| formula | symmetry | case | functional | remark | result | measured |
|---|---|---|---|---|---|---|
| Be$_{4}$Pb$_{3}$S$_{3}$Te$_{4}$ | R3m | on the lattice of Hg3Be4S3Te4 | PBEsol | - | electronic DOS in a window of about ±0.4 eV centered on the Fermi energy 0.183 states/eV per atom | - |
| Pb6Zn4Se4TeS5 | Pm | - | PET-MAD-S 1.6 (machine-learned potential) | - | enthalpy of formation -0.69 eV atom⁻¹ | - |
| In2HfSiO7 | Cm | +1.6% uniaxial strain along [001] | WC | - | calculated lowest direct bandgap 2.760 eV | - |
| URuGa5 | #123 | uniaxially strained by +0.8% along [001] | PBEsol | - | electronic DOS in a window of about ±0.4 eV centered on the Fermi energy 0.845 states/eV per atom; largest on-site spin moment 1.649 Bohr magnetons; E(ε) − E(0) 0.405 meV/atom; axial stress under uniaxial loading (tensile positive) 0.880 GPa | - |
| RhSn | R-3m | - | PBEsol | - | V/N 17.4 Å³ per atom | RhSn (P213): volume 16.90 Å³/atom (diffraction) |
| vanadium(III) fluoride (VF$_{3}$) | Pm$\bar{3}$m | - | MACE-MPA-0 (machine-learned potential) | - | compression modulus 120 GPa | - |
| Al$_{3}$Cu$_{3}$Ru$_{4}$ | Cm | - | r2SCAN | - | unit cell dimension a 15.29 Å; b-axis lattice constant 2.888 Å; cell length c 6.065 Å; mass density 8.581 g/cm3; average nearest-neighbor distance 2.554 Å; lattice parameter β (conventional cell) 102.3 degrees | - |
| CuRuZn$_{2}$ | R$\bar{3}$m | - | PET-OMAD-S (machine-learned potential) | without LO-TO splitting | top zone-centre optical mode 253 1/cm | - |
| Co$_{3}$Mn$_{2}$Si | Cmmm | - | r2SCAN | - | calculated E$_{gap}$ 0.00 eV | - |
| Sc5SiTe4 | I4/m | - | PET-OMAD-S (machine-learned potential) | - | compression modulus 69 GPa | - |
| GeInS$_{3}$ | C2/m | at 1 GPa | r²SCAN+D3(BJ) | - | calculated E$_{gap}$ 0.97 eV | - |
| LiLa2AuO2Te2 | P-4m2 | - | MACE-MPA-0+D3(BJ) (machine-learned potential) | - | compression modulus 68 GPa | - |
| CrCsSe$_{2}$ | R$\bar{3}$m | - | PET-OMat-S (machine-learned potential) | - | lowest optical-branch frequency at the BZ center (negative for an imaginary mode) 54.52 1/cm | - |
| AlGa$_{2}$P$_{3}$ | Cm | at 1 GPa | WC | - | harmonic mean of the directional hole effective masses 0.308 m0 | - |
| ordered Sc$_{0.5}$Ga$_{1.5}$NAs | Cm | at 3 GPa | PBEsol | - | calculated E$_{gap}$ 0.00 eV | - |
| L21 AlNi$_{2}$V | - | - | r²SCAN+SOC | - | electronic DOS in a window of about ±0.2 eV centered on the Fermi energy 0.813 states/eV per atom | - |
| ordered K$_{1.75}$Li$_{1.25}$SbO$_{4}$ | P2 | - | r2SCAN | - | electron effective mass 0.46 m0 | - |
| Fr$_{4}$Mg$_{2}$OSe$_{3}$ | Cm | - | mTASK | - | calculated E$_{gap}$ 4.92 eV | - |
| As$_{2}$Ga$_{3}$N | P3m1 | - | r2SCAN | - | unit cell dimension a 3.758 Å; cell length c 18.48 Å; mass density 5.480 g/cm3; average nearest-neighbor distance 2.206 Å | - |
| AgCo$_{4}$Ti$_{5}$ | P4/mmm | - | SevenNet-0 (machine-learned potential) | - | isotropic shear modulus μ (Hill approximation) 24.40 GPa; Hill-averaged Young's modulus 69.32 GPa; C$_{11}$ 159.8 GPa; C$_{12}$ 135.3 GPa; C$_{13}$ 137.5 GPa; C$_{33}$ 171.6 GPa | - |
| K2TaCl6 | Fm-3m | - | LDA | - | enthalpy of formation -1.80 eV atom⁻¹ | formation enthalpy -1684 kJ/mol (powder, 298.15 K, National Bureau of Standards evaluation of thermochemical measurements) |
| AlCu$_{4}$ | P2$_{1}$3 | - | PBEsol | - | calculated E$_{gap}$ 0.00 eV | - |
| Fe$_{7}$Pd$_{3}$ | C2/m | no spin | HSE06 | doubtful: it includes the strain energy of another functional's geometry | energy relative to the ferromagnetically initialized state 2466 meV per Fe atom | - |
| MoTe$_{6}$V$_{2}$ | C2/m | -0.75% uniaxial strain along [100] | rVV10 | - | calculated E$_{gap}$ 0.00 eV | - |
| ordered Ba$_{0.5}$Sr$_{0.5}$Cl$_{2}$ | P4/mmm | +0.8% biaxial strain in the (110) plane | r2SCAN | - | harmonic mean of the directional hole effective masses 1.156 m0; E(ε) − E(0) 0.705 meV/atom; half-trace of the in-plane stress tensor (compression negative) 0.562 GPa | - |
| Fe$_{3}$Mn$_{3}$NiPt | P4mm | - | PET-OMat-S (machine-learned potential) | - | isotropic shear modulus μ (Hill approximation) 76.34 GPa; Hill-averaged Young's modulus 164.3 GPa; C$_{11}$ 113.9 GPa; C$_{12}$ 32.82 GPa; C$_{13}$ 41.22 GPa; C$_{33}$ 124.0 GPa | - |
| Al$_{4}$FeIr$_{2}$ | I4/mmm | - | BLYP | - | electronic DOS in a window of about ±0.4 eV centered on the Fermi energy 0.346 states/eV per atom | - |
| CaMgPH | R-3m | - | PBEsol | - | calculated lowest direct bandgap 2.202 eV | - |
| Bi$_{2}$IS$_{4}$Y | C2/m | - | PBEsol | - | V/N 25.3 Å³ per atom | - |
| sulfur (S) | P3$_{2}$21 | +3% biaxial strain in the (11-20) plane | TASK | doubtful | electron effective mass 0.79 m0 | - |
| Mo$_{3}$Nb$_{4}$Ni$_{2}$ | P$\bar{3}$m1 | - | PET-OMat-S (machine-learned potential) | - | V/N 15.9 Å³ per atom | - |
| C$_{7}$H$_{3}$F$_{2}$N | P2$_{1}$/m | at 3 GPa | r²SCAN+D3(BJ) | doubtful | electron effective mass 2.02 m0 | - |